Simulation summary

## Ca2ZnO2Br2 [C2/m]
r2SCAN results
static dielectric constant: 13.7

## thallium hexafluoroantimonate [C2/m, no. 12], +1% (001) biaxial strain, out-of-plane dimension fixed
HSE06 results
computed smallest direct gap: 5.584 eV

## NiAuTe₂ [R-3m, no. 166]
PBEsol results
formation energy: -0.08 eV per atom

## VTaB₄ [P6/mmm, no. 191], m/n superlattice, m = 1, n = 1
WC results
density of states within about 0.4 eV of the Fermi level: 0.398 states/eV per atom

## ordered Cd₀.₁₂₅Hg₀.₅Zn₀.₃₇₅S [R3m, no. 160]
PET-OMat-S (machine-learned potential) results
formation energy: -0.42 eV per atom

## indium nitride [F-43m, no. 216], ε_biax = +2.4% in the (001) plane
vdW-DF3-opt1 results
volume: 15.8 Å³ per atom
experiment: unstrained InN (P63mc): volume = 15.39 Å³/atom (diffraction)

## MgNi₂La [R-3m, no. 166]
r2SCAN results
resistivity times mean free path, ρλ (along c): 23.79 10⁻¹⁶ Ω m²

## NiMo [Pmma, no. 51], fixed MoIr cell
PBEsol results
density of states within about 0.2 eV of the Fermi level: 1.064 states/eV per atom
mean Fermi velocity: 2.766 10⁵ m/s

## ordered Al₀.₅Ga₁.₅S₃ [P1, no. 1]
r²SCAN+D3(BJ)-ATM results
remark: doubtful: it includes the strain energy of another functional's geometry
energy of mixing from Ga2S3 and Al2S3 in the Cc structure: 1.925 meV/atom

## ZnRhSc₂ [Fm-3m, no. 225]
HSE06 results
density of states within about 0.2 eV of the Fermi level: 0.466 states/eV per atom
mean Fermi velocity: 6.870 10⁵ m/s
shear modulus (Hill average): 42.25 GPa
Young's modulus (Hill average): 112.5 GPa
elastic constant C11: 160.5 GPa
elastic constant C12: 86.41 GPa

## CsHSe [I4mm, no. 107]
LDA results
remark: doubtful
hole mass (harmonic mean over directions): 1.089 m_e

## NbPt2Ge3 [Pm]
PBEsol results
remark: without LO-TO splitting
highest zone-center phonon frequency: 292 cm⁻¹